Ta3Ge (I-4)
functional: AM05
near-Fermi-level density of states (DOS, window half-width ≈ 0.4 eV): 0.659 states/eV per atom

TaMn₂Ga (Fm3̄m)
functional: WC
net magnetic moment μ: 0.50 μB per atom

MoNi2Ag (P4/mmm), on the lattice of MoNi2Zn
functional: r2SCAN meta-GGA
⟨dNN⟩: 2.551 Å
mean distance between the silver site and the 12 closest atoms: 2.615 Å

CsGaCl₃ (Pm3̄m), P1 starting geometry
functional: SevenNet-0 (machine-learned potential)
formation energy from the elements: -1.47 eV per atom

TaTcIrGa (P4₂/mmc)
functional: PET-OMAD-S (machine-learned potential)
Hill-averaged shear modulus GH: 107.2 GPa
VRH Young's modulus: 281.1 GPa
elastic stiffness constant C11: 381.0 GPa
elastic stiffness constant C12: 170.7 GPa
elastic stiffness constant C13: 182.5 GPa
elastic stiffness constant C33: 395.6 GPa

Ca₄CdPb₂ (R3̄m)
functional: DFT (PBEsol)
lowest q = 0 optical phonon frequency ν_opt (minus sign if imaginary): 52.51 cm-1

Sc₂PSb (P6₃/mmc)
functional: DFT-LDA
bulk modulus B0: 90 GPa

C₁₂H₁₄Ru (P2₁2₁2₁)
functional: HSE06+D3(BJ)
average volume per atom: 8.5 A^3/atom
measured: volume 8.68 Å³/atom (100 K, diffraction)

Fe₂Co₃Pd₄ (C2/m)
functional: optPBE-vdW
near-Fermi-level density of states (DOS, window half-width ≈ 0.2 eV): 0.927 states/eV per atom
degree of spin polarisation around EF: -71.45 %
maximum local spin moment: 2.866 Bohr magnetons

KYbO₂ (R3̄m)
functional: SCAN+rVV10
remark: doubtful
electron effective mass m*: 0.64 m₀

CoPtPd2 (I-4m2)
functional: PBEsol+DMFT
maximum dynamically screened moment of a d shell in the paramagnetic state: 1.836 Bohr magnetons
max. d-shell μ_inst: 1.988 Bohr magnetons

GeSiC₃ (Imm2)
functional: PET-OMat-S (machine-learned potential)
remark: without LO-TO splitting
top zone-centre optical mode: 1028 cm-1

InGa₃Al₄Sb₈ (R3m)
functional: HSE06 hybrid DFT
formation energy from the elements: -0.25 eV per atom

lead dioxide (Pnma), -1.5% (010) biaxial strain
functional: r2SCAN meta-GGA
distance from Pb to its farthest first-shell neighbor: 2.324 Å
lattice strain Δd/d0 of the (010) planes: 1.240 %

Al₄AsSb₃ (I4̄2m)
functional: r2SCAN meta-GGA
reciprocal of the direction-averaged inverse hole effective mass: 0.213 m₀
Hill-averaged shear modulus GH: 35.05 GPa
VRH Young's modulus: 88.06 GPa
elastic stiffness constant C11: 92.81 GPa
elastic stiffness constant C12: 43.82 GPa

ZrMn₆GaSi₅ (P6̄m2)
functional: PBEsol+DMFT
maximum dynamically screened moment of a d shell in the paramagnetic state: 1.219 Bohr magnetons
max. d-shell μ_inst: 2.231 Bohr magnetons
mass enhancement factor: 2.697